Calculated properties

[rigid-ion Morse (force field)] B1 barium oxide, +2.4% uniaxial strain parallel to [001]: energy relative to the unstrained cell = 4.538 meV/atom, uniaxial stress, positive in tension = 2.782 GPa
[HSE] BiSr2H2 (I4/mmm): computed band gap = 0.00 eV
[r²SCAN] NiTaSi (F-43m) (remark: doubtful): electrons' mean free path at 300 K = 1.471 nm
[HSE] Al4P2BiSb (P-4m2): computed band gap = 0.87 eV
[PET-OMat-S (machine-learned potential)] Tl2HSCl (P4mm) (remark: without LO-TO splitting): top optical phonon = 2584 cm-1
[HSE06+D3(BJ)] AsP (P-3m1), at 6 GPa: computed band gap = 0.00 eV; vs expt.: P0.5As0.5 (alloy, Cmce) at ambient pressure: band gap = 0.26 eV (absorption edge from polarised infrared reflection)
[r2SCAN+D4] GaZn2PN4 (I-4), (001)-plane biaxial strain: +1%: volume = 10.6 Å³/atom
[r²SCAN] AuLiBa2As2 (P-6m2), (10-10)-plane biaxial strain: +1%: computed band gap = 0.00 eV